- h-BN-like Ga0.75Sc0.25N with 2.08% La substitution on the cation sublattice, layers constrained to be planar, stress-free, Ga35Sc12LaN48 SQS supercell, one configuration: LDA (remark: not checked against measurements) lattice constant a 3.410 Å, lattice constant c 4.537 Å
- charge-compensated La/Al co-doped polar orthorhombic Hf0.5Zr0.5O2 (Pca2_1) with La on 3.12% and Al on 3.12% of cation sites and vacancies on 1.56% of O sites, stress-free, Hf15Zr15LaAlO63 SQS supercell, one configuration: r2SCAN+rVV10 (remark: not checked against measurements) lattice constant a 5.250 Å, lattice constant b 5.027 Å, lattice constant c 5.081 Å
- Zr-doped Sr2TiO4 (Ruddlesden-Popper phase, 2 Ti replaced per 4 formula units), lowest arrangement found, stress-free, space group P21/c, the ideal Ruddlesden-Popper cell's axes a ≤ b: LDA (remark: not checked against measurements) lattice constant a 3.968 Å, lattice constant b 3.968 Å, lattice constant c 12.357 Å, volume per formula unit 97.27 Å³, mean bond angle at the anions that join octahedra 173.1 degrees
- anatase TiO2 with 2 Al for Ti and 2 Sb for Ti in 8 formula units, lowest arrangement found, stress-free, space group C2/m, the ideal anatase cell's axes a ≤ b: r2SCAN+rVV10 (remark: not checked against measurements) lattice constant a 3.751 Å, lattice constant b 3.788 Å, lattice constant c 9.584 Å, volume per formula unit 34.04 Å³, largest deviation of a cell angle from 90° 0.2 degrees
- cubic (zinc blende) GaN with compensating V_cation and V_N at 4.17% and 4.17% of their respective sublattices, Ga46N46 periodic cell, no epitaxial constraint, relaxed lattice: r2SCAN lattice constant a 4.513 Å
- anatase-phase TiO2 with 2 Sc substituted for Ti and 2 H inserted interstitially in a cell of 8 formula units, stress-free P-1 cell, most stable atomic arrangement found, axes from the ideal anatase unit cell (a ≤ b): r2SCAN+rVV10 (remark: not checked against measurements) lattice constant a 3.825 Å, lattice constant b 3.825 Å, lattice constant c 9.795 Å, volume per formula unit 35.82 Å³, largest deviation of a cell angle from 90° 0.9 degrees
- polar orthorhombic (Pca21) HfO2 with Eu on 12.5% of the cation sites and compensating vacancies on 3.12% of the O sites, stress-free, one quasi-random Hf28Eu4O62 cell: LDA (remark: not checked against measurements) lattice constant a 5.201 Å, lattice constant b 5.027 Å, lattice constant c 5.075 Å
- a (001) superlattice of perovskite SrTiO3 and CaTiO3, 1 and 1 cation planes in turn, stress-free, space group Pmc21, pseudocubic axes a ≤ b: r2SCAN+rVV10 (remark: not checked against measurements) lattice constant a 3.865 Å, lattice constant b 3.865 Å, lattice constant c 3.848 Å, volume per formula unit 57.48 Å³, mean bond angle at the anions that join octahedra 161.1 degrees, largest deviation of a cell angle from 90° 0.2 degrees
- polar orthorhombic (Pca21) ZrO2 with Gd on 12.5% of the cation sites, Si on 6.25% of the cation sites and compensating vacancies on 3.12% of the O sites, stress-free, one quasi-random Zr26Gd4Si2O62 cell: PBEsol (remark: not checked against measurements; the polar phase is strongly distorted) lattice constant a 5.246 Å, lattice constant b 5.095 Å, lattice constant c 5.117 Å
- B1-SrO/B1-BaO (110) superlattice, 2 and 1 cation planes in turn, stress-free, space group Immm, pseudocubic axes a ≤ b: PBEsol (remark: not checked against measurements) lattice constant a 5.249 Å, lattice constant b 5.249 Å, lattice constant c 5.261 Å, volume per formula unit 36.25 Å³, largest deviation of a cell angle from 90° 0.4 degrees
- LiPt [P-6m2]: RPBE lattice constant a 2.7797 Å, lattice constant c 4.2749 Å [lab value: a = 2.728, c = 4.226 Å (diffraction)]
- C-alloyed polar Pca2₁ HfO2 with C on 3.12% of cation sites, stress-free, Hf31CO64 SQS supercell, one configuration: r2SCAN (remark: not checked against measurements) lattice constant a 5.246 Å, lattice constant b 5.036 Å, lattice constant c 5.062 Å
- rutile TiO2, (111) film biaxially strained by +0.5%, C2 structure, indexed on the parent rutile cell with a ≤ b: PBEsol (remark: not checked against measurements; its symmetry isn't settled) lattice constant a 4.609 Å, lattice constant b 4.609 Å, lattice constant c 2.939 Å, volume per formula unit 31.22 Å³, largest deviation of a cell angle from 90° 0.3 degrees
- perovskite-type CaTiO3, coherent (001) layer, biaxial misfit strain um = 0%, Pnma phase, pseudo-cubic axes ordered a ≤ b: LDA (remark: not checked against measurements) lattice constant a 3.767 Å, lattice constant b 3.767 Å, lattice constant c 3.771 Å, volume per formula unit 53.49 Å³, mean bond angle at the anions that join octahedra 153.0 degrees, largest deviation of a cell angle from 90° 1.2 degrees
- Sc-doped wurtzite AlN with Sc on 27.1% of cation sites, stress-free, Al35Sc13N48 SQS supercell, one configuration: r2SCAN+rVV10 lattice constant a 3.229 Å, lattice constant c 5.007 Å
- ferroelectric orthorhombic (Pca2_1) Hf0.75Zr0.25O2 with 6.25% uncompensated oxygen vacancies (per O site), stress-free, Hf24Zr8O60 SQS supercell, one configuration: r2SCAN+rVV10 (remark: not checked against measurements) lattice constant a 5.233 Å, lattice constant b 5.027 Å, lattice constant c 5.023 Å